Calculated properties

At the DFT (LDA) level, Sn2SeTe in R-3m shows an atomic volume of 28.0 A^3/atom.
At the DFT (r2SCAN) level, intermetallic WRu2Ni in P4/mmm (remark: without LO-TO splitting) shows a highest-frequency Γ mode without LO–TO splitting of 235 cm-1.
In experiments on unstrained FeCo2Ga (Fm-3m), the net moment is 1.26 μB/atom. At the optB86b-vdW level, FeCo2Ga in Fm-3m (+0.8% biaxial strain in the (001) plane) shows a net magnetization of 1.25 μ_B/atom.
At the PET-OMAD-S (machine-learned potential) level, WPt3 in P4/mmm shows a Voigt–Reuss–Hill shear modulus of 99.28 GPa, an E_Hill of 266.0 GPa, an elastic modulus C11 of 459.1 GPa, an elastic modulus C12 of 161.7 GPa, an elastic modulus C13 of 212.8 GPa and an elastic modulus C33 of 398.1 GPa.
According to HISS, L12 SnNi3 in Pm-3m (remark: without LO-TO splitting) has a highest-frequency Γ mode without LO–TO splitting of 264 cm-1.
At the DFT-PBEsol level, the magnesium cadmium telluride Mg3CdTe4 in P-43m shows a lowest zone-center optical phonon frequency (negative if imaginary) of 39.31 cm-1, a mean phonon thermal conductivity κph at a temperature of 300 K of 5.714 W m⁻¹ K⁻¹ and a Tr(κL)/3 at 300 K with zero isotopic mass variance of 5.824 W m⁻¹ K⁻¹.
According to optB88-vdW, Cd2AsI in I-42d (pressurized to 3 GPa) (remark: without LO-TO splitting) has a highest-frequency Γ mode without LO–TO splitting of 255 cm-1.
According to LAK, intermetallic Pt5Rh in P4/mmm has a density of states within about 0.2 eV of the Fermi energy of 1.823 states/eV per atom.
At the r2SCAN+rVV10 level, Bi4SeTe5 in R-3m (+0.8% uniaxial strain parallel to [1-100]) shows a calculated minimum direct energy gap of 0.502 eV.
At the MACE-MPA-0 (machine-learned potential) level, Ag2Sb2Se3S3 in Cm shows an atomic volume of 24.0 A^3/atom.
At the DFT (r2SCAN) level, NaK3S2 in P-4m2 shows an effective mass of electrons of 0.36 mₑ.
According to DD-RSH-CAM, PbAg2SiTe4 in I-42m (using the Ag2CdSiTe4 cell parameters) has a calculated minimum direct energy gap of 1.328 eV.
According to DFT (r2SCAN), ZnMg3STe3 in Pmm2 has a D_calc of 3.900 g/cm3, a mean nearest-neighbour (NN) spacing of 2.565 Å, a unit-cell parameter a of 4.361 Å, a b-axis lattice constant of 8.743 Å, a c of 6.178 Å and an average distance from Mg to its 4 nearest neighbors of 2.688 Å.
According to TM, ZrNbMo2Ge2 in P4mm has a density of states within about 0.2 eV of the Fermi energy of 0.653 states/eV per atom.
At the optPBE-vdW level, intermetallic ScPdNiIn in F-43m shows an enthalpy of formation of -0.61 eV per atom.
According to SCAN0, RbNaGe2H6 in Pm (on the lattice of KNaGe2H6) has a calculated minimum direct energy gap of 3.763 eV.
At the hybrid DFT (HSE06) level, the niobium germanide Nb2Ge in P-62m shows an enthalpy of formation of -0.46 eV per atom.
At the HISS+SOC level, Mo3TeS2Se3 in Cm shows a calculated band gap of 1.40 eV.
At the PBEsol+SOC level, monoclinic LiMnO2 in C2/m (remark: not the ground state) shows a net magnetization of 1.00 μ_B/atom.
According to WC, Sc2SSeH2 in P-3m1 has a hole effective mass mh* harmonically averaged over directions of 0.155 mₑ.
According to DFT-PBEsol, the strontium magnesium sulfide Sr2MgS3 in P-3m1 has a static εr of 13.3.
In the lab, Al4CO4 (Cmc21) shows a volume of 12.46 Å³/atom (diffraction). At the DFT-PBEsol level, Al4CO4 in Cmc2_1 shows an atomic volume of 12.5 A^3/atom.
At the SCAN level, intermetallic ZrVW in Imma shows a density of states within about 0.2 eV of the Fermi energy of 1.126 states/eV per atom.
According to DFT (LDA), Ag2SiO3 in P2_1/c has a calculated band gap of 0.50 eV.
According to hybrid DFT (HSE06), the platinum iridium silicide Pt3IrSi2 in P-4m2 has a density of states within about 0.2 eV of the Fermi energy of 0.113 states/eV per atom, a Voigt–Reuss–Hill shear modulus of 100.3 GPa, an E_Hill of 265.3 GPa, a νH of 0.323, a polycrystalline longitudinal sound velocity of 4.990 km/s and a transverse wave speed cT in a polycrystalline solid of 2.553 km/s.
According to DFT-PBEsol, intermetallic Ru4CuAl5 in P4/mmm has an elastic modulus C33 of 316.9 GPa, an elastic modulus C44 of 117.8 GPa, a νH of 0.275, a polycrystalline longitudinal sound velocity of 6.635 km/s, a transverse wave speed cT in a polycrystalline solid of 3.695 km/s and an elastic Debye temperature θD of 519.2 K.
According to rigid-ion Morse (force field), the calcium zinc oxide Ca2ZnO3 in P-3m1 has an atomic volume of 12.1 A^3/atom.
At the hybrid DFT (HSE06) level, the lutetium scandium niobium oxide LuScNb2O8 in I-4m2 shows a D_calc of 5.468 g/cm3, a mean nearest-neighbour (NN) spacing of 1.887 Å, a unit-cell parameter a of 7.018 Å, a c of 6.582 Å and a mean distance d_avg of the 4 nearest atoms from the Nb site of 1.830 Å.
According to DFT (r2SCAN), the rubidium silver gold selenide RbAgAu2Se2 in C2/m has a D_calc of 6.852 g/cm3, a mean nearest-neighbour (NN) spacing of 2.649 Å, a unit-cell parameter a of 10.01 Å, a b-axis lattice constant of 6.328 Å, a c of 5.713 Å and a conventional unit-cell parameter β of 93.99 deg.
At the SevenNet-0 (machine-learned potential) level, intermetallic RuCuAl in P-3m1 shows an atomic volume of 13.1 A^3/atom.
At the WC level, high-temperature BaGeO3 (remark: doubtful: it includes the strain energy of another functional's geometry) shows an enthalpy of formation of -2.42 eV per atom.
According to DFT-PBEsol, the thallium palladium mercury chloride Tl2PdHgCl6 in C2/m (+1.5% shear deformation between [001] and [010]) (remark: without LO-TO splitting) has a highest-frequency Γ mode without LO–TO splitting of 352 cm-1.